PBEsol run on Ta4Ga2C, (100) film, about 7 Å thick (on the ordered crystal's own axes), with Ti for the outermost Ta finished: average nearest-neighbour interatomic distance = 2.248 Å, thickness t measured between outermost atomic centres = 5.436 Å, shortest interatomic distance between a substituted site and the remainder of the film = 2.046 Å
PBEsol run on LaNbO₄ (space group I4₁/a) finished: atomic volume = 13.8 Å^3/atom; vs lab value: LaNbO4 (C2/c): volume 13.95 Å³/atom (diffraction)
r2SCAN run on Ti₅PdSb₂ (space group I4/mcm), (101) facet, 11.5 Å thin film finished: surface energy σ = 1.59 J/m2
rSCAN run on Au₃VSe₄ (space group P4̄3m) finished: atomic volume = 27.6 Å^3/atom